First-principles data

According to HSE06, Rh substituting for Al in CuAlTe2 (space group I-42d) (1 in 8) has a calculated maximum gap around the Fermi energy of 1.126 eV and a calculated occupied-unoccupied gap of 0.000 eV. As measured, undoped CuAlTe2 (chalcopyrite, I-42d) has a band gap of 2.06 eV (300 K). According to HISS, Ir_Cu in 2H-YCuO₂ (12.5% Ir-doped) has a calculated maximum gap around the Fermi energy of 3.119 eV, a calculated occupied-unoccupied gap of 3.119 eV and a net μ_spin per cell of 2 μB. In the lab, undoped YCuO2 (phase not stated) shows an optical gap of 3.5 eV. According to r2SCAN, La_Sr in Ba₂SrCl₆ (space group Immm, no. 71) (sublattice concentration 1/4) has a calculated maximum gap around the Fermi energy of 5.107 eV and a calculated occupied-unoccupied gap of 0.087 eV. At the HSE06 level, a neutral S interstitial in Mn2Cr3AlS8 (space group R-3m) (28-atom cell) shows a calculated maximum gap around the Fermi energy of 1.599 eV, a calculated occupied-unoccupied gap of 1.599 eV, a net μ_spin per cell of 2 μB and a maximum site-projected spin moment of 4.421 μB. According to B3PW91, Bi_P in chalcopyrite MgGeP₂ (5% Bi-doped) has a calculated maximum gap around the Fermi energy of 2.330 eV and a calculated occupied-unoccupied gap of 2.330 eV. In the lab, undoped MgGeP2 (sphalerite, F-43m) shows a band gap of 2.0 eV. At the HSE06 level, B₃Si (space group Imma, no. 74) shows a calculated maximum gap around the Fermi energy of 2.159 eV and a calculated occupied-unoccupied gap of 2.159 eV. Measurements on B3Si (Imma) find a band gap of 2.0 eV (diffuse reflectance). At the r2SCAN level, Zn_Li in LiSr₂SiO₄F (space group P2₁/m, no. 11) (sublattice concentration 1/4) shows a calculated maximum gap around the Fermi energy of 3.074 eV and a calculated occupied-unoccupied gap of 1.213 eV. According to HSE06, neutral Kᵢ in Rb₂KCu₃As₂ (space group R3̄m, no. 166) (32-atom supercell) has a calculated maximum gap around the Fermi energy of 1.514 eV and a calculated occupied-unoccupied gap of 0.000 eV. At the HSE06 level, CaAl₂S₂Se₂ (space group Cccm, no. 66) shows a calculated maximum gap around the Fermi energy of 4.304 eV and a calculated occupied-unoccupied gap of 4.304 eV. At the HSE06 level, Cd_Zn in ordered Mg₀.₅Zn₀.₅S (space group Pmc2₁, no. 26) (sublattice concentration 1/8) shows a calculated maximum gap around the Fermi energy of 3.810 eV and a calculated occupied-unoccupied gap of 3.810 eV. At the HSE06 level, trirutile NiTa₂O₆ shows a calculated maximum gap around the Fermi energy of 4.197 eV, a calculated occupied-unoccupied gap of 4.197 eV and a maximum site-projected spin moment of 1.727 μB. Measurements on it find an ordered moment of 1.93 μB (tri-rutile, for Ni, 2 K, neutron powder diffraction). At the LDA level, Pb₇S₃Se₃Te (space group Cm, no. 8) shows a calculated maximum gap around the Fermi energy of 0.322 eV and a calculated occupied-unoccupied gap of 0.322 eV. According to HSE06, a neutral La vacancy in LaVO4 (space group I41/a) (48-atom cell) has a calculated maximum gap around the Fermi energy of 2.661 eV, a net μ_spin per cell of 3 μB and a maximum site-projected spin moment of 0.633 μB. In the lab, LaVO4 (P21/c) shows an optical gap of 3.4 eV (roughly, from a Tauc plot that assumes an indirect gap, at room temperature, by diffuse reflectance, on a polycrystal). According to HSE06, Lu_Sc in BaSc₂O₄ (space group I4₁/amd, no. 141) (sublattice concentration 1/8) has a calculated maximum gap around the Fermi energy of 4.857 eV and a calculated occupied-unoccupied gap of 4.857 eV. According to HSE06, Ga₂Al₄AsSb₅ (space group Pmm2, no. 25) has a calculated maximum gap around the Fermi energy of 1.204 eV and a calculated occupied-unoccupied gap of 1.204 eV. According to r2SCAN, a neutral Mg interstitial in Mg3CdZn2O6 (space group C222) (24-atom cell) has a calculated maximum gap around the Fermi energy of 1.247 eV and a calculated occupied-unoccupied gap of 1.247 eV. According to HSE06, ordered In₀.₈₇₅Ga₀.₁₂₅Te (space group C2, no. 5) has a calculated maximum gap around the Fermi energy of 0.329 eV and a calculated occupied-unoccupied gap of 0.329 eV. According to HSE06, a neutral Se vacancy (next to 3 Ca, 1 Ge and 2 Sn) in Ca2SnGeSe4 (space group P2/m) (32-atom cell) has a calculated maximum gap around the Fermi energy of 1.363 eV and a calculated occupied-unoccupied gap of 1.363 eV. According to r2SCAN, Gd_Tb in Ba₂TbSbO₆ (space group Fm3̄m, no. 225) (sublattice concentration 1/4) (remark: doubtful: the cells may be in different spin or electronic states, so their differences needn't come from the stated change) has a calculated maximum gap around the Fermi energy of 3.375 eV and a calculated occupied-unoccupied gap of 0.000 eV. At the HSE06 level, Y_Ba (10-fold site) in BaBS₃ (space group P1, no. 1) (sublattice concentration 1/6) shows a calculated maximum gap around the Fermi energy of 1.903 eV, a calculated occupied-unoccupied gap of 0.530 eV, a net μ_spin per cell of 1 μB and a maximum site-projected spin moment of 0.117 μB. At the LAK level, CdZn₅S₄Se₂ (space group Pm, no. 6) shows a calculated maximum gap around the Fermi energy of 2.487 eV and a calculated occupied-unoccupied gap of 2.487 eV. According to HSE06+D3(BJ), neutral Hᵢ in CuZrBr₆ (space group C2, no. 5) (32-atom supercell) has a calculated maximum gap around the Fermi energy of 1.619 eV, a net μ_spin per cell of 3 μB and a maximum site-projected spin moment of 0.547 μB. According to rev-vdW-DF2, Sr_In in InSiTe₃ (space group P3̄1m, no. 162) (25% Sr-doped) has a calculated maximum gap around the Fermi energy of 0.284 eV and a calculated occupied-unoccupied gap of 0.000 eV. According to HSE06, BeZnTe₂ (space group P4̄m2, no. 115) has a calculated maximum gap around the Fermi energy of 2.544 eV and a calculated occupied-unoccupied gap of 2.544 eV. At the GW (G₀W₀@r²SCAN) level, Mg_Ca in BaCaGe (space group Pnma, no. 62) (sublattice concentration 1/8) shows a calculated maximum gap around the Fermi energy of 0.693 eV and a calculated occupied-unoccupied gap of 0.693 eV. According to HISS, Ca2GeO4 (space group Fddd) has a calculated maximum gap around the Fermi energy of 6.436 eV and a calculated occupied-unoccupied gap of 6.436 eV. According to HSE06, Ag_Cd in BeCdGe₂P₄ (space group I4̄, no. 82) (sublattice concentration 1/5) has a calculated maximum gap around the Fermi energy of 1.563 eV and a calculated occupied-unoccupied gap of 0.000 eV. According to HSE06, Sc4In2Al2ON7 (space group Cm) (close pair) has a calculated maximum gap around the Fermi energy of 1.891 eV and a calculated occupied-unoccupied gap of 0.000 eV. According to r²SCAN+D3(BJ)-ATM, In_Zn (site 4 of 4) in Hg₂Zn₄STe₅ (space group P1, no. 1) (sublattice concentration 1/12) has a calculated maximum gap around the Fermi energy of 0.480 eV and a calculated occupied-unoccupied gap of 0.000 eV. According to r²SCAN+D3(BJ), P_Se (site 1 of 2) in TiSn₃S₄Se₄ (space group C2, no. 5) (sublattice concentration 1/8) has a calculated maximum gap around the Fermi energy of 0.215 eV and a calculated occupied-unoccupied gap of 0.000 eV. According to r²SCANh, P_As in SbAsTe₃ (space group Pnma, no. 62) (sublattice concentration 1/8) has a calculated maximum gap around the Fermi energy of 0.760 eV and a calculated occupied-unoccupied gap of 0.760 eV. According to HSE06, Ti_W in scheelite-type BaWO₄ (sublattice concentration 1/8) has a calculated maximum gap around the Fermi energy of 4.161 eV, a calculated occupied-unoccupied gap of 0.000 eV, a net μ_spin per cell of 2 μB and a maximum site-projected spin moment of 0.473 μB.